Computed values

* trigonal BaMg<sub>2</sub>Bi<sub>2</sub> intermetallic in P-3m1, (0001) biaxial strain, ε = +3%: PET-OMAD-S+D3(BJ) (machine-learned potential) average volume per atom 33 A^3/atom; vs measured: unstrained BaMg2Bi2 (P-3m1): volume = 33.63 Å³/atom (diffraction)
* SiC3 in P-4m2: DFT (PBE) Debye characteristic temperature from elastic data 1447 K
* cubic chromium silver telluride Cr<sub>2</sub>AgTe<sub>4</sub> in Fd-3m, (001) biaxial strain, ε = +1%: DFT (PBEsol) total magnetic moment per atom 0.8 Bohr magnetons per atom
* monoclinic CdMnSSe in Cm, (001) biaxial strain, ε = -1%: DFT (PBEsol) highest spin moment of any atom 4.087 μ_B, ΔE vs. the undeformed cell 1.036 meV atom⁻¹, average in-plane stress (σ<sub>xx</sub> + σ<sub>yy</sub>)/2 (tensile > 0) -0.651 GPa
* orthorhombic TiTa<sub>2</sub>Al<sub>9</sub> intermetallic in Fmmm: PET-OMat-S (machine-learned potential) lowest zone-center optical phonon frequency (negative if imaginary) 82.09 cm^-1
* trigonal Te, (0001) biaxial strain, ε = +1%: PBE+D3(BJ) lowest zone-center optical phonon frequency (negative if imaginary) 81.96 cm^-1
* tungsten sulfide WS<sub>2</sub>, 2D slab, uniaxially strained by +4.5% along a shortest lattice vector, transverse dimensions unchanged: GFN1-xTB (tight binding) (remark: without LO-TO splitting) ω<sub>max</sub>(Γ) 435 cm^-1
* trigonal ordered Ge<sub>0.625</sub>Si<sub>0.375</sub> in P3m1, under 2 GPa pressure: PBE0 theoretical E<sub>g</sub>^dir 1.682 eV
* trigonal ordered Si<sub>0.5</sub>Sn<sub>0.5</sub> in P3m1, (0001)-plane biaxial strain: -1.5%, cell clamped out of plane: DFT (PBEsol) theoretical E<sub>g</sub>^dir 0.395 eV
* KScZr2O6 in Amm2: DFT (r2SCAN) electron band mass 1.73 m_0
* orthorhombic CuIn<sub>2</sub> intermetallic in Amm2: MS2 average DOS within approximately ±0.2 eV of the Fermi level 0.385 states/eV per atom
* orthorhombic ordered Sn<sub>0.75</sub>Si<sub>0.25</sub>S<sub>2</sub> in Pmmm: DFT (r2SCAN) (remark: doubtful: it includes the strain energy of another functional's geometry) ΔE<sub>f</sub> -0.3 eV atom⁻¹
* rhombohedral iron selenide FeSe in R-3m: DFT (r2SCAN) average DOS within approximately ±0.4 eV of the Fermi level 0.693 states/eV per atom, highest spin moment of any atom 3.128 μ_B
* CuPt-ordered In<sub>0.5</sub>Ga<sub>0.5</sub>Sb, +1% [11-20] uniaxial strain: PET-OMat-S (machine-learned potential) ΔE vs. the undeformed cell 0.546 meV atom⁻¹, longitudinal stress in uniaxial tension (+) or compression (−) 0.528 GPa
* Co2Pt3Ni3 in Pmmm: DFT (PBE) average DOS within approximately ±0.2 eV of the Fermi level 1.352 states/eV per atom, spin polarization near E<sub>F</sub> -64.71 %, highest spin moment of any atom 1.829 μ_B
* hexagonal magnesium zirconium iridium silicide MgZrIr<sub>6</sub>Si<sub>4</sub> in P6/mmm: DFT (PBE) crystallographic density D<sub>x</sub> 11.98 g cm⁻³, average nearest-neighbor distance 2.544 angstrom, a 5.467 angstrom, lattice parameter c 7.397 angstrom, average distance from the Mg site to its 20 nearest neighbors 3.304 angstrom
* hexagonal tantalum aluminum carbide Ta<sub>2</sub>Al<sub>3</sub>C<sub>4</sub> in P6<sub>3</sub>/mmc: PET-OMAD-S (machine-learned potential) G<sub>VRH</sub> 145.7 GPa, Young's modulus E in the Hill approximation 356.1 GPa, C<sub>11</sub> 410.6 GPa, C<sub>12</sub> 151.0 GPa, C<sub>13</sub> 114.0 GPa, C<sub>33</sub> 356.1 GPa
* tetragonal FeGa<sub>3</sub> intermetallic in P4<sub>2</sub>/mnm, (001) biaxial strain, ε = +1.5%: DFT (PBE) a 6.361 angstrom, lattice parameter c 6.467 angstrom, crystallographic density D<sub>x</sub> 6.728 g cm⁻³, average nearest-neighbor distance 2.402 angstrom, shortest Ga–X distance (X in the first shell) 2.401 angstrom, distance from gallium to the furthest atom in its first coordination sphere 2.504 angstrom; vs measured: unstrained FeGa3 (tetragonal, P42/mnm): a = 6.267, c = 6.56 Å (powder XRD)
* CuPt-ordered GaAlAs2 in R3m, -2.25% uniaxial strain along [0001]: GFN1-xTB (tight binding) ΔE vs. the undeformed cell 3.412 meV atom⁻¹, longitudinal stress in uniaxial tension (+) or compression (−) -2.126 GPa
* tetragonal RuCoNi intermetallic in I4mm: DFT (PBEsol) average volume per atom 11 A^3/atom
* rhombohedral Ga<sub>2</sub>PCl in R3m: DFT (PBE) (remark: doubtful) hole effective mass m<sub>h</sub>* harmonically averaged over directions 1.065 m_0
* cubic niobium nitride NbN in Fm-3m, under 9 GPa pressure: DFT (PBEsol) a 4.345 angstrom, crystallographic density D<sub>x</sub> 8.660 g cm⁻³, average nearest-neighbor distance 2.172 angstrom, average distance from the Nb site to its 6 nearest neighbors 2.172 angstrom; vs measured: NbN (NaCl type, Fm-3m) at ambient pressure: density = 8.4 g/cm³; NbN (cubic, Fm-3m) at ambient pressure: a = 4.39 Å (298 K)
* thortveitite-type Cd2As2O7 in C2/m, +0.75% biaxial strain in the (001) plane: DFT (PBE) distance from oxygen to the furthest atom in its first coordination sphere 1.766 angstrom, strain along the (001) plane normal -0.918 %
* cubic barium titanium tin oxide Ba<sub>2</sub>TiSnO<sub>6</sub> in Fm-3m: DFT (PBE) average volume per atom 14 A^3/atom
* trigonal yttrium niobium telluride YNbTe<sub>2</sub> in P-3m1: DFT (PBE) average volume per atom 25 A^3/atom
* orthorhombic titanium vanadium nitride TiVN<sub>2</sub> in Pmm2: SCAN ΔE<sub>f</sub> -1.4 eV atom⁻¹
* hexagonal AgIn<sub>2</sub> intermetallic in P6/mmm: DFT (PBE) (remark: doubtful) average DOS within approximately ±0.2 eV of the Fermi level 0.424 states/eV per atom
* trigonal thallium indium vanadium oxide Tl<sub>2</sub>In<sub>2</sub>V<sub>2</sub>O<sub>7</sub> in P-3m1: PBE+U highest spin moment of any atom 0.000 μ_B
* rhombohedral ordered Sc<sub>0.5</sub>Al<sub>0.5</sub>N in R3m: PET-OMAD-S (machine-learned potential) ΔE<sub>f</sub> -1.5 eV atom⁻¹
* layered perovskite K<sub>2</sub>NiF<sub>4</sub>, [100], [001] shear strain component = +4.5%: DFT (PBE) highest spin moment of any atom 1.593 μ_B, ΔE vs. the undeformed cell 1.725 meV atom⁻¹, stress in shear 0.781 GPa; vs measured: unstrained K2NiF4 (K2NiF4 type, I4/mmm): ordered moment = 2 μB (for Ni)
* monoclinic magnesium zinc oxide Mg<sub>2</sub>Zn<sub>5</sub>O<sub>7</sub> in Cm, (001)-plane biaxial strain: +2.4%, cell clamped out of plane: DFT (PBEsol) average nearest-neighbor distance 1.998 angstrom, shortest O–X distance (X in the first shell) 1.992 angstrom, distance from oxygen to the furthest atom in its first coordination sphere 2.016 angstrom
* Sr2MgWO6 in I4/m, at 10 GPa: DFT (PBE) a 5.496 angstrom, lattice parameter c 7.902 angstrom, crystallographic density D<sub>x</sub> 6.671 g cm⁻³, average nearest-neighbor distance 2.058 angstrom, shortest W–X distance (X in the first shell) 1.918 angstrom, distance from tungsten to the furthest atom in its first coordination sphere 1.924 angstrom; vs measured: Sr2MgWO6 (I4/m) at ambient pressure: a = 5.585, c = 7.946 Å (powder X-ray diffraction)